- LaMn2SbBi (P3m1): optB88-vdW computed band gap 0.00 eV
- IrO2 (P42/mnm), -1% uniaxial strain along [110]: DFT (r2SCAN) mean transverse strain 0.170 %
- GaAl2Sb3 (Imm2), +1% uniaxial strain along [010]: DFT-PBE longest distance from Ga to its first shell of neighbours 2.701 Å, mean transverse strain -0.241 %
- rhodochrosite (manganous carbonate), [11$\bar{2}$0] axis strained uniaxially by +1%: DFT-PBEsol magnetic moment 0.00 μB per atom
- iridium vanadium oxide IrV$_3$O$_6$ (R3m, rhombohedral), (0001) in-plane biaxial strain of +1.5%: DFT-PBE volume 20.9 Å³ per atom
- sodium magnesium selenide Na$_2$MgSe$_2$ (Ibam, orthorhombic): DFT-PBEsol formation energy -1.12 eV per atom
- beta-beryllium monoxide: PBEsol+D3 computed smallest direct gap 7.107 eV; vs experiment: BeO (P63mc): band gap = 10.5 eV
- lithium gold telluride LiAuTe (Cmcm, orthorhombic): PET-OMat-S (machine-learned potential) (remark: doubtful: it relaxed to a cell whose proportions differ from the given one's by over 8%) volume 24.7 Å³ per atom
- GaGe$_2$SbTe$_5$ (P3m1, trigonal): DFT (LDA) density of states within about 0.2 eV of the Fermi level 0.300 states/eV per atom
- Ga$_3$As$_2$N, two-dimensional (2D) nanosheet: HSE03 electron affinity 3.94 eV
- Ga$_7$InTe$_3$Se$_5$ (P3m1, trigonal), +3.38% shear deformation between [11$\bar{2}$0] and [0001]: DFT (LDA) computed smallest direct gap 0.185 eV
- VMnNiSn intermetallic (F$\bar{4}$3m, cubic), at 16 GPa: DFT-PBE magnetic moment 0.44 μB per atom
- cadmium tin antimonide CdSnSb$_2$ (P3m1, trigonal): DFT-PBEsol volume 34.2 Å³ per atom
- Na2GeO3 (Cmc21), +2.25% biaxial strain in the (001) plane: DFT-PBEsol hole mass (harmonic mean over directions) 3.276 m_e, energy relative to the unstrained cell 4.873 meV/atom, mean in-plane stress, positive in tension 2.441 GPa
- V2O5 (Cmmm): revTPSS computed band gap 0.00 eV; vs experiment: V2O5 (orthorhombic layered (Pmmn)): optical gap = 2.38 eV (optical reflectance)
- LuYAl2O6 (Pmma, orthorhombic), Pmma atomic arrangement with 33% mixed pairs: DFT-PBEsol energy relative to the Imm2 order 0.967 meV/atom
- Mg3Al2N4 (C2/c), -1.5% uniaxial strain along [001]: PBE+D3(BJ) energy relative to the unstrained cell 0.978 meV/atom, uniaxial stress, positive in tension -1.877 GPa
- FePI (Pmn2$_1$, orthorhombic), [010] axis strained uniaxially by +2%: PBEsol+U volume 17.7 Å³ per atom
- CoSn2As2O10 (P21/c): PBE+U lattice constant a 7.789 Å, lattice constant b 7.862 Å, lattice constant c 7.562 Å, β of the conventional cell 117.7 °
- AlGaNSb (P3m1, trigonal): DFT-PBEsol formation energy -0.15 eV per atom
- Si$_2$VMo$_2$N$_5$ (R3m, rhombohedral), [0001] axis strained uniaxially by -0.75%: DFT (r2SCAN) density of states within about 0.2 eV of the Fermi level 0.423 states/eV per atom
- barium boride (Pm$\bar{3}$m, cubic): PET-OMat-S (machine-learned potential) lowest optical phonon at the zone centre (negative if imaginary) 179.0 cm⁻¹
- titanium iridium niobium oxide TiIr$_2$NbO$_8$ (Cmmm, orthorhombic): DFT-PBE density 8.057 g/cm³, mean distance to the nearest neighbour 2.004 Å, lattice constant a 6.556 Å, lattice constant b 6.567 Å, lattice constant c 6.253 Å, mean distance from the Ir site to its 6 nearest neighbours 2.020 Å
- lithium cobalt iron fluoride LiCoFeF$_6$ (P321, trigonal): PBE+U largest spin moment on one atom 4.420 μB